How well do first-principles methods describe CsUF6 (R-3)?

Lattice constant a
- calculated, DFT-PBEsol: 8.039 Å
- experiment: 8.04 Å (rhombohedral)
- experiment: 8.02 Å (diffraction)
- experiment: 8.028 Å (powder X-ray diffraction)
- experiment: 8.021 Å (rhombohedral)

Formation energy
- calculated, SevenNet-0 (machine-learned potential): -3.443 eV/atom
- calculated, r2SCAN+rVV10: -3.74 eV/atom
- calculated, DFT-PBEsol: -3.433 eV/atom
- calculated, DFT-HSE06: -3.739 eV/atom
- calculated, r2SCAN+U: -3.681 eV/atom
- calculated, DFT-r2SCAN: -3.73 eV/atom
- experiment: -2739 kJ/mol, or -3.549 eV/atom (formation enthalpy, 298.15 K, solution calorimetry)

Volume
- calculated, HISS: 20.84 Å³/atom
- calculated, DFT-HSE06: 20.73 Å³/atom
- calculated, revM06: 18.11 Å³/atom
- calculated, SOGGA: 19.42 Å³/atom
- calculated, optPBE-vdW: 19.47 Å³/atom
- calculated, r2SCAN+U: 19.26 Å³/atom
- calculated, PBEsol+U: 19.55 Å³/atom
- calculated, SevenNet-0 (machine-learned potential): 20.92 Å³/atom
- calculated, DFT-PBEsol: 19.37 Å³/atom
- calculated, LDA+U: 17.15 Å³/atom
- calculated, DFT-r2SCAN: 19.24 Å³/atom
- calculated, r2SCAN+rVV10: 18.16 Å³/atom
- experiment: 19.58 Å³/atom (diffraction)

Lattice constant c
- calculated, DFT-PBEsol: 8.307 Å
- experiment: 8.43 Å (rhombohedral)